First-principles data

| Crystal | Symmetry | System | Method | Remark | V/N [Å^3/atom] | experiment |
|---|---|---|---|---|---|---|
| RuRh3 | Pmmm | - | vdW-DF2 | - | 15.3 | - |
| AlTaTi | P6_3/mmc | - | HSE06 | - | 16.5 | - |
| TaNb3Mo3Al | R3 | - | PBEsol | - | 16.4 | - |
| Y8Si5C | I-4 | - | r2SCAN | - | 23.3 | - |
| Pb4Se3Te | Cmmm | - | LDA | - | 28.8 | - |
| Ti2TaAl3 | Pmmm | - | r2SCAN | - | 16.2 | - |
| Ba2As | I4/mmm | (100)-plane biaxial strain: -1.5% | MACE-MPA-0 (machine-learned potential) | - | 38.1 | unstrained Ba2As (I4/mmm): volume 38.07 Å³/atom (diffraction) |
| ZnCdO2 | P-4m2 | - | PET-OMAD-S (machine-learned potential) | - | 13.8 | - |
| VNb2TiN4 | Pmm2 | - | HSE06 | - | 9.7 | - |
| AgCa2 | I4/mcm | - | vdW-DF3-opt1 | - | 29.5 | - |
| ZrBa2Li2Se5 | C2/m | - | PET-OMat-S (machine-learned potential) | - | 27.0 | - |
| Y2PBi | P4/nmm | - | rMS-RPBEl | - | 30.8 | - |
| GaY3Se2 | Immm | (001)-plane biaxial strain: -2% | HSE06 | - | 23.9 | - |
| RhAuO2 | R-3m | - | optB88-vdW | - | 13.1 | - |
| Pb3CGe2 | I-4m2 | - | r²SCAN+rVV10+SOC | - | 26.6 | - |
| titanium digermanide (TiGe2) | I4/mmm | - | r2SCAN | - | 16.1 | TiGe2 (Fddd): volume 15.97 Å³/atom (diffraction) |
| Ga5InP3As3 | P3m1 | - | PBEsol | - | 22.2 | - |
| rock-salt cadmium sulfide | Fm-3m | (001)-plane biaxial strain: +2% | AM05 | - | 20.4 | unstrained CdS (F-43m): volume 24.81 Å³/atom (diffraction) |
| Ga4Sr2BaO9 | R32 | - | r2SCAN | doubtful | 12.2 | - |
| MoGeSi | Cmmm | - | PBEsol | - | 14.0 | - |
| BiZrZn | P4/nmm | - | PET-OMAD-S (machine-learned potential) | - | 22.0 | - |
| Ti4AuGaC2 | P-6m2 | - | AM05 | - | 13.4 | - |
| Mg3HgTe4 | Amm2 | +1% [001] uniaxial strain | SevenNet-l3i5+D3(BJ) (machine-learned potential) | - | 33.7 | - |
| ZnSiPAs | I2_12_12_1 | - | PET-OMat-S+D3(BJ) (machine-learned potential) | - | 20.0 | - |
| Sc5YN4 | C2/m | - | PET-OMat-S (machine-learned potential) | - | 15.0 | - |
| AuSc2Mg | Fm-3m | - | HSE06 | - | 20.6 | - |
| Hf2GaO | P63/mmc | - | r²SCAN-L | - | 15.2 | - |
| Al3Cu | C2/c | - | PET-OMAD-S (machine-learned potential) | - | 14.7 | - |
| W2MoZrN2 | Amm2 | - | r2SCAN | - | 13.2 | - |
| magnesium sulfate (MgSO4) | I-4 | - | HSE06 | - | 17.7 | MgSO4 (Pnma): volume 11.30 Å³/atom (4 K, diffraction) |
| 2H-tantalum disulfide | - | +3% [11-20] uniaxial strain | rev-vdW-DF2 | - | 19.5 | unstrained TaS2 (P63/mmc): volume 19.18 Å³/atom (diffraction) |
| NiZnGa | Amm2 | - | PBEsol | - | 14.6 | - |